Simulation summary

Crystal  Symmetry  Case  Method  Remark  Result
ZnSiF6  R-3  -  a hybrid's calculation of manganese's light (HSE06 ΔSCF on r2SCAN+U's structure, scaled to measurement)  -  luminescence energy of divalent manganese 2.323 eV
CeZnGeO  P4/nmm  (102) surface  DFT (r2SCAN)  -  WF 3.96 eV
Gd3Au2In3  P-62m  -  r2SCAN+rVV10  -  ΔHf -0.74 eV/atom
TlAg15Ga16Se24S8  P1  (110) surface  DFT (r2SCAN)  -  surface energy 0.37 J m-2
La1 Ni1  Cmcm  -  r2SCAN+rVV10  -  mass per unit volume 7.37 g/cm³; decomposition energy (negative if stable) -11 meV/atom; cohesive energy per atom 4.82 eV/atom; N(EF) 0.78 per eV per atom
V3Sb4  C2/m  -  DFT (r2SCAN)  -  elongation of the equilibrium morphology 1.07; ECS flatness 1.1; Wulff area fraction of the main facet family 30 %; Wulff-averaged surface energy 0.93 J m-2; formation energy of a 5 nm nanoparticle -0.087 eV/atom; particle sphericity from the Wulff construction 0.93
S2 Sc1 Y1  R-3m  -  DFT (r2SCAN)  -  ΔHf -2.17 eV/atom
Bi8 Ca8 Cl48 K7 Mg1  P1  -  HSEsol  the magnetic order is undecided  magnetic moment per atom 0.01 μ_B/atom